{"formula": "CoMnS₂", "sg": "No. 122", "xc": "r2SCAN+rVV10", "ΔHf [eV/atom]": -0.79}
{"formula": "TiSBr", "sg": "No. 216", "xc": "rev-vdW-DF2", "remark": "the magnetic order is undecided", "magnetization M [Bohr magnetons per atom]": 0.00}
{"formula": "RbAlGe₂O₆", "sg": "No. 63", "xc": "r2SCAN+rVV10", "volume [Å3/atom]": 14.1}
{"formula": "Ba₂SbAs", "sg": "No. 19", "xc": "r2SCAN+rVV10", "volume [Å3/atom]": 39.4}
{"formula": "Rb2AgMnCl6", "sg": "I4/mmm", "xc": "DFT (PBE)", "ρ_calc [g/cm^3]": 3.31, "decomposition energy ΔEd (compound minus competing phases) [meV per atom]": -9, "cohesive energy per atom [eV/atom]": 3.01, "electronic density of states at the Fermi level N(EF) [per eV per atom]": 0.06}
{"formula": "Li2CaMgC4N2", "sg": "Cm", "case": "no spin", "xc": "DFT (r2SCAN)", "volume [Å3/atom]": 11.7}
{"formula": "potassium hexachlorotantalate(IV)", "sg": "No. 139", "xc": "a test of r2SCAN+rVV10's magnetic order (no splitting calculated)", "average altermagnetic spin splitting (HSE06) [eV]": 0.000}
{"formula": "manganese(II) selenide", "sg": "No. 8", "xc": "r2SCAN+rVV10", "ρ_calc [g/cm^3]": 4.91, "cohesive energy per atom [eV/atom]": 3.94, "experiment": "MnSe (cubic, Fm-3m): density 5.59 g/cm³ (288 K); MnSe (α, Fm-3m): cohesive energy 697.9 kJ/mol (0 K, mass spectrometry)"}
{"formula": "Ag2ZnGeS4", "sg": "Pmn21", "xc": "DFT (r2SCAN)", "energy liberated on incorporation of O₂ [eV per molecule]": 4.02, "first-step O₂ uptake by mass [%]": 5.0}
{"formula": "TlAgSe", "sg": "No. 62", "xc": "DFT (PBE)", "volume [Å3/atom]": 25.4, "experiment": "volume 25.11 Å³/atom (diffraction)"}
{"formula": "Sr4AuN2Cl", "sg": "P2/m", "xc": "DFT (r2SCAN)", "theoretical E_gap [eV]": 1.14}
{"formula": "CaEuAs₂", "sg": "No. 194", "xc": "DFT (r2SCAN)", "theoretical E_gap [eV]": 0.00}
{"formula": "SrCaSi₂N₄", "sg": "No. 5", "xc": "hybrid DFT (HSE06)", "theoretical lowest direct bandgap [eV]": 5.14}
{"formula": "BaAgTeCl", "sg": "P4/nmm", "xc": "DFT (r2SCAN)", "ε_elec from r2SCAN": 6.02}
{"formula": "ScMgAg", "sg": "No. 129", "xc": "DFT (r2SCAN)", "ΔHf [eV/atom]": -0.17}
{"formula": "K₂PdH₂", "sg": "No. 71", "xc": "DFT (PBE)", "ΔHf [eV/atom]": -0.02}
{"formula": "NdTcB₂O₈", "sg": "No. 2", "case": "spin-paired calculation", "xc": "r2SCAN+rVV10", "tensile modulus [GPa]": 48}
{"formula": "RbMn₂AsS", "sg": "No. 63", "xc": "hybrid DFT (HSE06)", "theoretical lowest direct bandgap [eV]": 2.17}
{"formula": "LaOsB", "sg": "No. 129", "xc": "DFT (PBE)", "magnetization M [Bohr magnetons per atom]": 0.00}
{"formula": "LaEuMg", "sg": "Fmmm", "xc": "DFT (PBE)", "bulk modulus [GPa]": 24}
{"formula": "Na₂H₂S₃O₁₀F₂", "sg": "No. 1", "xc": "r2SCAN+rVV10", "volume [Å3/atom]": 13.1}
{"formula": "BaEu₂HfO₆", "sg": "No. 12", "xc": "DFT (r2SCAN)", "volume [Å3/atom]": 19.1}
{"formula": "Rb₂CoF₄", "sg": "No. 139", "xc": "r2SCAN+rVV10", "largest atom-resolved magnetic moment [μ_B]": 2.58, "spontaneous magnetization [T]": 0.00}
{"formula": "SrB₂O₃F₂", "sg": "No. 157", "xc": "DFT (r2SCAN)", "ΔHf [eV/atom]": -3.19}